Simulation summary

| compound | space group | system | functional | remark | result | experimental value |
|---|---|---|---|---|---|---|
| BaLaTaO5 | P-1, #2 | - | DFT-r2SCAN | - | average volume per atom 14.9 Å3/atom | - |
| MnScZrS4 | Imma, #74 | - | DFT-r2SCAN | - | maximum local magnetic moment 4.11 μ_B; saturation magnetization 0.00 T; magnitude of the spin polarization at the Fermi level 0.00 %; magnetic energy difference ΔE = E_other − EFM (lowest-energy other order) -6 meV per magnetic atom | - |
| yttrium(III) phosphate | P-62m, #189 | - | DFT-r2SCAN | - | calculated density 4.04 g/cc; E_compound − E_competing phases 410 meV atom⁻¹; cohesive energy 6.04 eV per atom | YPO4 (xenotime (zircon type), I41/amd): density 4.307 g/cm³ (299 K, X-ray density, X-ray diffraction) |
| ZrNb2MnFe4 | R3m, #160 | - | DFT-r2SCAN | the magnetic order is undecided | net spin moment 1.21 μB/atom | - |
| K2TiSe3 | Cmc21 | - | r²SCANh | - | average volume per atom 30.1 Å3/atom | - |
| Fe4Co4C | I4/mmm | - | DFT-r2SCAN | - | calculated density 7.87 g/cc; E_compound − E_competing phases 242 meV atom⁻¹; cohesive energy 4.97 eV per atom; density of states at the Fermi energy 0.74 per eV per atom | - |
| BaCoInO4 | P212121, #19 | - | r²SCAN+U | - | average volume per atom 14.6 Å3/atom | - |
| SiO2 | C2/m | - | DFT-r2SCAN | - | net spin moment 0.00 μB/atom | - |
| LaY2P3 | P-3m1, #164 | - | r²SCAN+rVV10 | - | calculated density 4.66 g/cc; E_compound − E_competing phases 22 meV atom⁻¹; cohesive energy 5.77 eV per atom; density of states at the Fermi energy 0.07 per eV per atom | - |
| indium tellurate | Pbcn, #60 | NSP calculation | DFT-r2SCAN | - | calculated density 6.88 g/cc; cohesive energy 4.23 eV per atom | - |
| AcSbS3 | P21/c, #14 | - | r²SCAN+rVV10 | - | E_f -1.45 eV per atom | - |
| divanadium pentoxide | Pnma, #62 | - | r²SCANh | - | calculated lowest direct bandgap 3.47 eV; calculated density 3.36 g/cc; E_compound − E_competing phases 19 meV atom⁻¹ | V2O5 (Pmmn): smallest direct gap 2.3 eV (powder, diffuse reflectance), density 3.32 g/cm³ (293 K) |
| SrGa2O3Cl2 | P-3, #147 | - | r²SCANh | - | E_f -2.35 eV per atom | - |
| Cu2ZrO5 | P-1, #2 | - | DFT-r2SCAN | - | calculated density 5.36 g/cc; E_compound − E_competing phases 124 meV atom⁻¹; cohesive energy 5.13 eV per atom | - |
| Sr8Ni4O15 | P-4m2, #115 | - | DFT-r2SCAN | - | calculated density 5.48 g/cc; E_compound − E_competing phases 33 meV atom⁻¹; cohesive energy 5.06 eV per atom; density of states at the Fermi energy 0.05 per eV per atom | - |
| Ti2V9O12 | C2 | - | r²SCAN+U | - | bulk elastic modulus 162 GPa | - |